DFT results

WSeTe (R3m)
functional: r2SCAN+D3(BJ)
a-axis length: 3.416 Å
unit-cell edge length c: 20.38 Å
mass density: 9.446 g/cm3
nearest-neighbor distance averaged over all atoms: 2.599 Å
mean separation ⟨d⟩ between tungsten and its 6 closest neighbors: 2.627 Å

SrInCdSb<sub>2</sub> (P3m1)
functional: r2SCAN meta-GGA
a-axis length: 4.989 Å
unit-cell edge length c: 7.439 Å

α-quartz SiO<sub>2</sub>, B<sub>Si</sub> center, dopant: B, 16.7%
functional: DFT (PBE)
a-axis length: 4.894 Å
unit-cell edge length c: 5.456 Å
⟨d⟩ from the doped site to its 4 NNs: 1.464 Å
ΔV<sub>atom</sub>/V<sub>atom</sub>: -5.056 %

Nd<sub>2</sub>NiO<sub>4</sub> (I4/mmm)
functional: DFT (PBEsol)
a-axis length: 3.828 Å
unit-cell edge length c: 11.86 Å
experiment: a = 3.81, c = 12.31 Å (K2MgF4 type)

HfSiSe (P4/nmm), Br<sub>Se</sub> center, -1% (001) epitaxial strain, dopant fraction 1/16
functional: DFT (PBEsol)
a-axis length: 3.552 Å
unit-cell edge length c: 8.345 Å
⟨d⟩ from the doped site to its 4 NNs: 2.760 Å
ΔV<sub>atom</sub>/V<sub>atom</sub>: 0.352 %

LiBaF3 (Pm-3m)
functional: r2SCAN meta-GGA
a-axis length: 3.982 Å
experiment: a = 3.993 Å (298 K, powder neutron diffraction)

IrCo2Ni (P21/m)
functional: DFT (PBE)
a-axis length: 5.140 Å
b lattice parameter: 2.612 Å
unit-cell edge length c: 7.140 Å
mass density: 12.78 g/cm3
nearest-neighbor distance averaged over all atoms: 2.495 Å
conventional unit-cell parameter β: 90.34 °

LiPt<sub>6</sub>Pd (P4/mmm)
functional: DFT (PBE)
a-axis length: 3.911 Å
unit-cell edge length c: 7.848 Å

Pb2Sn2S3Se3 (C2/m)
functional: PBE+D3(BJ)
a-axis length: 17.79 Å
b lattice parameter: 4.006 Å
unit-cell edge length c: 7.019 Å
mass density: 6.566 g/cm3
nearest-neighbor distance averaged over all atoms: 2.701 Å
conventional unit-cell parameter β: 95.22 °

Ga<sub>2</sub>Al<sub>3</sub>P<sub>2</sub>As<sub>3</sub> (Imm2)
functional: DFT (PBE)
a-axis length: 3.993 Å
b lattice parameter: 19.95 Å
unit-cell edge length c: 5.644 Å
mass density: 3.745 g/cm3
nearest-neighbor distance averaged over all atoms: 2.420 Å
shortest interatomic contact: 2.395 Å

PdNi (R-3m)
functional: DFT-LDA
a-axis length: 2.631 Å
unit-cell edge length c: 12.37 Å
mass density: 11.09 g/cm3
nearest-neighbor distance averaged over all atoms: 2.561 Å
shortest interatomic contact: 2.561 Å

MnP-type CrP
functional: DFT (PBE)
a-axis length: 5.338 Å
b lattice parameter: 3.067 Å
unit-cell edge length c: 5.947 Å
mass density: 5.660 g/cm3
nearest-neighbor distance averaged over all atoms: 2.305 Å
shortest interatomic contact: 2.305 Å
experiment: a = 5.366, b = 3.13, c = 5.94 Å (diffraction, on the paper's own axes), density 5.484 g/cm³ (X-ray)

wurtzite GaN (P6<sub>3</sub>mc)
functional: DFT (PBEsol)
a-axis length: 3.181 Å
unit-cell edge length c: 5.183 Å
mass density: 6.120 g/cm3
nearest-neighbor distance averaged over all atoms: 1.945 Å
mean separation ⟨d⟩ between gallium and its 4 closest neighbors: 1.947 Å
experiment: a = 3.19 Å (300 K), density 6.1 g/cm³ (wurtzite, 300 K)

beta-Si3N4 (P63/m)
functional: DFT (PBE)
a-axis length: 7.663 Å
unit-cell edge length c: 2.927 Å
experiment: a = 7.606 Å (β)

TiTaC<sub>2</sub> (R-3m)
functional: DFT (PBEsol)
a-axis length: 3.097 Å
unit-cell edge length c: 30.20 Å

ThSbTe (P4/nmm)
functional: r2SCAN meta-GGA
a-axis length: 4.452 Å
unit-cell edge length c: 9.170 Å

Pt7PdGeSi7 (Pm)
functional: r2SCAN meta-GGA
a-axis length: 5.628 Å
b lattice parameter: 7.223 Å
unit-cell edge length c: 5.994 Å

SrZrAl<sub>2</sub>Ge<sub>2</sub> (Imm2)
functional: DFT (PBE)
a-axis length: 4.133 Å
b lattice parameter: 4.247 Å
unit-cell edge length c: 14.64 Å
mass density: 4.885 g/cm3
nearest-neighbor distance averaged over all atoms: 2.646 Å
shortest interatomic contact: 2.355 Å

GeSi<sub>2</sub>C<sub>2</sub>Sn (P3m1)
functional: DFT (PBEsol)
a-axis length: 3.479 Å
unit-cell edge length c: 8.766 Å

HfN (Immm)
functional: DFT (PBE)
a-axis length: 3.203 Å
b lattice parameter: 3.207 Å
unit-cell edge length c: 4.537 Å
mass density: 13.71 g/cm3
nearest-neighbor distance averaged over all atoms: 2.267 Å
mean separation ⟨d⟩ between nitrogen and its 6 closest neighbors: 2.267 Å
experiment: HfN (Fm-3m): density 14 g/cm³

Al<sub>2</sub>PAs (R3m), Zn<sub>Al</sub> center (next to 3 As and 1 P), -1% (0001) biaxial strain ({111} of the parent cubic lattice), 1 out of 14 replaced
functional: DFT (PBEsol)
a-axis length: 3.902 Å
unit-cell edge length c: 19.51 Å
⟨d⟩ from the doped site to its 4 NNs: 2.399 Å
ΔV<sub>atom</sub>/V<sub>atom</sub>: 0.454 %

In<sub>2</sub>GaAl<sub>2</sub>P<sub>5</sub> (Cm)
functional: DFT (PBEsol)
a-axis length: 6.881 Å
b lattice parameter: 3.984 Å
unit-cell edge length c: 16.41 Å
mass density: 3.787 g/cm3
nearest-neighbor distance averaged over all atoms: 2.393 Å
mean separation ⟨d⟩ between gallium and its 4 closest neighbors: 2.394 Å

Ag<sub>2</sub>CuSn (P2<sub>1</sub>/m)
functional: DFT (PBE)
a-axis length: 4.971 Å
b lattice parameter: 4.635 Å
unit-cell edge length c: 6.204 Å
mass density: 9.247 g/cm3
nearest-neighbor distance averaged over all atoms: 2.792 Å
conventional unit-cell parameter β: 90.22 °

In2SeS (Cm)
functional: PBE+D3(BJ)
a-axis length: 16.57 Å
b lattice parameter: 3.958 Å
unit-cell edge length c: 12.25 Å
mass density: 5.088 g/cm3
nearest-neighbor distance averaged over all atoms: 2.578 Å
conventional unit-cell parameter β: 123.9 °

KScO2 (R-3m), Eu substituting for K, 1 in 7
functional: DFT-LDA
a-axis length: 3.179 Å
unit-cell edge length c: 17.61 Å
⟨d⟩ from the doped site to its 6 NNs: 2.522 Å
ΔV<sub>atom</sub>/V<sub>atom</sub>: -1.263 %

Ga<sub>4</sub>AlAs<sub>5</sub> (I-4)
functional: DFT (PBEsol)
a-axis length: 8.995 Å
unit-cell edge length c: 5.689 Å
mass density: 4.909 g/cm3
nearest-neighbor distance averaged over all atoms: 2.462 Å
shortest interatomic contact: 2.459 Å

TlBiSeTe (R3m)
functional: DFT (PBEsol)
a-axis length: 4.364 Å
unit-cell edge length c: 22.57 Å
mass density: 8.296 g/cm3
nearest-neighbor distance averaged over all atoms: 3.053 Å
shortest interatomic contact: 2.994 Å

Zn3S2Se (Cm), P substituting for Se (site 2 of 2), 1 in 6
functional: DFT (PBE)
a-axis length: 14.51 Å
b lattice parameter: 3.867 Å
unit-cell edge length c: 9.378 Å
⟨d⟩ from the doped site to its 4 NNs: 2.324 Å
ΔV<sub>atom</sub>/V<sub>atom</sub>: -0.880 %

C-type La<sub>2</sub>O<sub>3</sub>
functional: r2SCAN meta-GGA
a-axis length: 11.38 Å
experiment: a = 11.38 Å (bixbyite type)

TiMoAl4 (Amm2), under -1% of biaxial strain in the (010) plane (on the ordered crystal's own axes)
functional: DFT (PBEsol)
a-axis length: 3.913 Å
b lattice parameter: 3.884 Å
unit-cell edge length c: 11.88 Å

HfZrCl<sub>8</sub> (P1), S<sub>Cl</sub> center (site 4 of 4), 1/24 substitution
functional: PBE+D3(BJ)
a-axis length: 6.207 Å
b lattice parameter: 6.342 Å
unit-cell edge length c: 7.345 Å
⟨d⟩ from the doped site to its 2 NNs: 2.586 Å
ΔV<sub>atom</sub>/V<sub>atom</sub>: -0.297 %

RuWO<sub>5</sub> (Amm2), N<sub>O</sub> center (next to 2 W), dopant: N, 20%
functional: DFT (PBEsol)
a-axis length: 3.741 Å
b lattice parameter: 3.857 Å
unit-cell edge length c: 12.49 Å
⟨d⟩ from the doped site to its 2 NNs: 1.886 Å
ΔV<sub>atom</sub>/V<sub>atom</sub>: 0.425 %